Simulation summary

| compound | space group | system | functional | volume [Å³ per atom] | expt. |
|---|---|---|---|---|---|
| hcp scandium | P6₃/mmc | at 3 GPa | PW91 | 23 | Sc (P63/mmc) at ambient pressure: volume 25.00 Å³/atom (diffraction) |